Computed values

* Cs$_{2}$TeSe$_{4}$ (Cmcm, #63): r2SCAN+rVV10 volume 34.9 Å³/atom
* Cu$_{3}$Fe$_{4}$ThO$_{12}$ (Im$\bar{3}$, #204): r2SCAN volume 10.1 Å³/atom
* Cu$_{2}$NiO$_{3}$ (C2/m, #12): r2SCAN volume 9.6 Å³/atom
* MgSeO$_{4}$ (Cmcm, #63), non-spin-polarized: r2SCAN volume 12.1 Å³/atom
* Na$_{4}$SnO$_{3}$ (P$\bar{1}$, #2): PBE volume 18.0 Å³/atom
* PbSnS3 (Pnma): r2SCAN+rVV10 volume 24.6 Å³/atom
* AgCoF5 (C2/m): r2SCAN+U volume 14.2 Å³/atom; vs measured: AgCoF5 (C2/c): volume = 13.41 Å³/atom (293 K, diffraction)
* Ca$_{2}$LaSbO$_{6}$ (P2$_{1}$/c, #14): r2SCAN volume 14.0 Å³/atom
* RbTl4Cl5 (Cmcm): r2SCAN+rVV10 volume 29.8 Å³/atom
* MgClF (Pmmn, #59): r2SCAN volume 18.1 Å³/atom
* Cr2F5 (Imma): r2SCAN+U volume 15.5 Å³/atom; vs measured: Cr2F5 (C2/c): volume = 12.87 Å³/atom (diffraction)
* MnPt5As (P4/mmm): r2SCAN volume 15.8 Å³/atom